Computed values

BLYP predicts that a two-dimensional (2D) nanosheet of ordered Hf₀.₇₅Zr₀.₂₅S₀.₂₅Se₁.₇₅ has an ionization energy of 5.28 eV. PBEsol predicts that a two-dimensional (2D) nanosheet of SiP (+1% biaxial strain in its plane) has an ionization energy of 5.83 eV. PBE gives a two-dimensional (2D) nanosheet of ordered MoS₁.₅Se₀.₅ (+1% biaxial strain in its plane) (remark: doubtful) an electron affinity of 4.55 eV. HSE06@PBE gives monoclinic GeSiN₂O in P2₁ (+1.2% biaxial strain in the (001) plane) a computed band gap of 5.22 eV. PET-OMAD-S (machine-learned potential) predicts that tetragonal ordered ZnSe₀.₄Te₀.₆ in I-4m2 has an energy of formation of -0.49 eV/atom. vdW-DF2 gives a two-dimensional (2D) nanosheet of CdI₂ (+4% biaxial strain in its plane) an electron affinity of 4.74 eV. PBE gives hexagonal CuZnO₂ in P-6m2 a density of states within about 0.2 eV of the Fermi level of 0.527 states/eV per atom, a mean Fermi velocity of 2.863 10⁵ m/s and a spin polarisation near the Fermi level of 9.33 %. PBE gives tetragonal RuIrSi₄ in P4/mmm a lattice constant a of 3.899 Å, a lattice constant c of 6.085 Å, a density of 7.282 g/cm³, a mean distance to the nearest neighbour of 2.467 Å, a shortest distance from Ru to its first shell of neighbours of 2.464 Å and a longest distance from Ru to its first shell of neighbours of 2.464 Å. PBEsol gives Mn3AgN in P-4m2 (+1% biaxial strain in the (001) plane) a lattice constant a of 3.949 Å, a lattice constant c of 3.769 Å, a density of 8.100 g/cm³, a mean distance to the nearest neighbour of 2.081 Å, a shortest distance from Ag to its first shell of neighbours of 2.683 Å and a longest distance from Ag to its first shell of neighbours of 2.792 Å. LAK gives monoclinic Mo₃CrN₄ in P2/m (remark: doubtful) a density of states within about 0.2 eV of the Fermi level of 0.380 states/eV per atom, a spin polarisation near the Fermi level of -5.68 % and a largest spin moment on one atom of 2.390 μB. r2SCAN predicts that hexagonal SrInCoO₄ in P-6 has a largest spin moment on one atom of 3.030 μB. LDA gives rhombohedral LiIn in R-3m a computed band gap of 0.00 eV. In experiments on PdCd (P4/mmm), the volume is 16.64 Å³/atom (diffraction). CHGNet 0.3.0 (machine-learned potential) gives hexagonal PdCd in P-6m2 a volume of 17.9 Å³/atom. rev-vdW-DF2 predicts that 2H-PbI₂ in P-3m1 (+3% biaxial strain in the (0001) plane, other dimensions held) has a mean distance to the nearest neighbour of 3.279 Å, a shortest distance from I to its first shell of neighbours of 3.279 Å and a longest distance from I to its first shell of neighbours of 3.279 Å. PET-OMAD-S (machine-learned potential) gives trigonal Sc₂Ge₂Te₅ in P-3m1 (P-3m1 order with 43% unlike pairs) (remark: doubtful: it includes the strain energy of another functional's geometry) an energy of formation of -0.67 eV/atom. PBEsol predicts that tetragonal MgSn₃O₄ in P4mm has a mean electron mass of 0.46 m_e. r2SCAN gives monoclinic SrSnS₂ in P2₁/c a hole mass (harmonic mean over directions) of 0.306 m_e. GFN1-xTB (tight binding) gives trigonal ordered Si₀.₅Sn₀.₅ in P3m1 a volume of 27.0 Å³/atom. r2SCAN gives rhombohedral HfGe₄SiN₈ in R3m (+1.6% biaxial strain in the (10-10) plane) a lattice constant c of 14.55 Å, a density of 6.900 g/cm³, a mean distance to the nearest neighbour of 1.942 Å, a shortest distance from N to its first shell of neighbours of 1.893 Å, a longest distance from N to its first shell of neighbours of 2.074 Å and a strain normal to the (10-10) plane of -1.080 %. rVV10 gives Ge2SSe in P21/c a volume of 23.7 Å³/atom. MACE-MPA-0 (machine-learned potential) predicts that In3Al2As2Sb3 in Imm2 (-2.25% biaxial strain in the (001) plane) has a volume of 30.1 Å³/atom. PBE gives rhombohedral ordered SnS₀.₅Se₀.₅ in R-3m an elastic constant C44 of 43.68 GPa, a Poisson's ratio (Hill average) of 0.256, a longitudinal speed of sound in a polycrystal of 4.067 km/s, a transverse speed of sound in a polycrystal of 2.330 km/s and an elastic Debye temperature of 258.8 K. PBEsol predicts that trigonal Cu₂GaScO₄ in P-3m1 has a shear modulus (Hill average) of 50.14 GPa, a Young's modulus (Hill average) of 135.7 GPa, an elastic constant C11 of 215.6 GPa, an elastic constant C12 of 80.63 GPa and an elastic constant C13 of 108.9 GPa. When unstrained LiC (Immm) is measured, the volume is 11.99 Å³/atom (diffraction). PET-OMAD-S (machine-learned potential) predicts that orthorhombic LiC in Immm (-2.25% biaxial strain in the (100) plane) has a volume of 10.9 Å³/atom.